According to PBEsol, Ga3NAs2 (P3m1) (at 1.5 GPa) (remark: doubtful) has a bulk resistivity at room temperature of 82.8 micro-ohm cm.

According to PBEsol, VW (No. 129) has a bulk resistivity at room temperature of 7.1 micro-ohm cm.

According to PBEsol, Nb4B2SnSb (No. 187) has a bulk resistivity at room temperature of 21.8 micro-ohm cm.

According to r2SCAN, Y2NiP (No. 38) has a bulk resistivity at room temperature of 59.0 micro-ohm cm.

According to PBEsol, Ba3Sr (Pm-3m) has a bulk resistivity at room temperature of 84.0 micro-ohm cm.

According to PBEsol, white tin (elemental tin) (biaxially strained by +2.4% in the (100) plane, cell otherwise fixed) has a bulk resistivity at room temperature of 13.2 micro-ohm cm. In experiments on unstrained Sn (metallic, I41/amd), the resistivity is 12 μΩ cm.

According to PBEsol, Au3Cu (No. 25) has a bulk resistivity at room temperature of 4.1 micro-ohm cm. When Au3Cu (disordered fcc (A1), Fm-3m) is measured, the resistivity is 2.3 μΩ cm (298 K, phonon part only, residual resistivity subtracted).

At the r2SCAN level, Hf2Ti2CN3 (No. 47) shows a bulk resistivity at room temperature of 17.3 micro-ohm cm.

According to r2SCAN, BaPdAgIn (No. 160) has a bulk resistivity at room temperature of 21.0 micro-ohm cm.

At the PBEsol level, ZrAuCu2 (No. 25) shows a bulk resistivity at room temperature of 19.8 micro-ohm cm.

At the PBEsol level, Mg2HfZrAu4 (No. 123) shows a bulk resistivity at room temperature of 24.9 micro-ohm cm.

According to PBEsol, SrRhSi3 (No. 107) has a bulk resistivity at room temperature of 26.0 micro-ohm cm.

According to PBEsol, Sc6Al2CN (No. 225) (uniaxial [111] strain of -1.2%) has a bulk resistivity at room temperature of 21.7 micro-ohm cm.

At the r2SCAN level, AgNi2Si (No. 140) shows a bulk resistivity at room temperature of 16.3 micro-ohm cm.

At the r2SCAN level, SrCu (No. 166) shows a bulk resistivity at room temperature of 11.1 micro-ohm cm.

According to PBEsol, Sc2TiN2 (No. 166) has a bulk resistivity at room temperature of 24.0 micro-ohm cm.

According to PBEsol, LaTiPt2Al (No. 119) has a bulk resistivity at room temperature of 75.4 micro-ohm cm.

According to PBEsol, Heusler ScPd2Sn has a bulk resistivity at room temperature of 55.2 micro-ohm cm. Experiment gives it a resistivity of 86.38 μΩ cm (polycrystal, 300 K, ac van der Pauw four-probe).

At the PBEsol level, Mo (Im-3m) shows a bulk resistivity at room temperature of 5.3 micro-ohm cm. In experiments on it, the resistivity is 5 μΩ cm (bulk).

According to r2SCAN, ZrMoV4 (No. 216) (remark: doubtful) has a bulk resistivity at room temperature of 130.7 micro-ohm cm.

At the r2SCAN level, CdZrNi2 (No. 123) shows a bulk resistivity at room temperature of 29.0 micro-ohm cm.

At the PBEsol level, Mg3Pd2AuGa3 (P-62m) shows a bulk resistivity at room temperature of 14.3 micro-ohm cm.

According to PBEsol, ZrWMo2Si8 (P4/mmm) has a bulk resistivity at room temperature of 23.9 micro-ohm cm.

At the PBEsol level, ZrV5W2 (No. 139) shows a bulk resistivity at room temperature of 25.2 micro-ohm cm.

At the PBEsol level, Au3Pd (Pmm2) shows a bulk resistivity at room temperature of 3.0 micro-ohm cm.

According to r2SCAN, NbNiGe (No. 129) has a bulk resistivity at room temperature of 33.3 micro-ohm cm.

According to r2SCAN, BaScPd2Ga2 (No. 164) (in the BaYPd2Ga2 lattice) has a bulk resistivity at room temperature of 56.5 micro-ohm cm.

At the PBEsol level, CoAuIn3 (P3m1) (at 3 GPa) shows a bulk resistivity at room temperature of 10.2 micro-ohm cm.

According to PBEsol, Nb4InSiC2 (No. 187) has a bulk resistivity at room temperature of 25.5 micro-ohm cm.

According to PBEsol, Ga3Al5 (Cmmm) has a bulk resistivity at room temperature of 5.5 micro-ohm cm.

At the r2SCAN level, ZnSc2In (Pmmm) shows a bulk resistivity at room temperature of 25.5 micro-ohm cm.

At the PBEsol level, NbPtZn (No. 187) shows a bulk resistivity at room temperature of 15.5 micro-ohm cm.